First-principles data

double perovskite strontium yttrium niobate
functional: DFT-HSE06
computed band gap: 4.89 eV
lab value: band gap = 3.9 eV (powder, diffuse reflectance)

RbTlMgSnO4 [I-4]
functional: DFT-HSE06
computed band gap: 4.09 eV

Zr6Mo12O47Se [Cm]
functional: DFT-HSE06
computed band gap: 2.86 eV

Be15Sc2Ge15N32 [P1]
functional: r2SCANh
computed band gap: 4.86 eV

SiTeCl2 [Cmcm]
functional: DFT-HSE06
computed band gap: 3.06 eV

PdGe11O24 [C2], start: r²SCAN
functional: GW (G0W0@r2SCAN)
computed band gap: 4.14 eV

Cu2CdSiTe2S2 [C2]
functional: r2SCANh
computed band gap: 1.62 eV

Ag2MgGeSe4 [I-4]
functional: HSEsol
computed band gap: 1.53 eV

Li3Au28Zn18In7 [R3]
functional: DFT-r2SCAN
computed band gap: 0.00 eV

Y3In2Al3O12 [Ia-3d]
functional: DFT-HSE06
computed band gap: 5.45 eV

GaRhO3 [P63/mmc]
functional: DFT-HSE06
computed band gap: 3.45 eV

Sr7H12Br2 [P-6]
functional: DFT-r2SCAN
computed band gap: 4.27 eV

CsMgVO4 [Pnma], start: r²SCAN
functional: GW (G0W0@r2SCAN)
computed band gap: 6.83 eV

Zn4Al6S13 [I-43m]
functional: DFT-HSE06
computed band gap: 3.30 eV

Ba3(BO3)2 (barium orthoborate) [R-3c]
functional: GW (G0W0@r2SCAN)
computed band gap: 6.89 eV

La7Gd9Si8O40 [P1]
functional: DFT-HSE06
computed band gap: 6.33 eV